- MgZn2Te3 (space group P3m1), (11-20) surface, 6.5 Å film: HSE06@PBE calculated bandgap energy 2.5 eV
- monoclinic Ga2O3: PBE0@PBE calculated bandgap energy 4.4 eV [expt.: band gap = 4.6 eV (beta, monoclinic, powder, 300 K, diffuse reflectance)]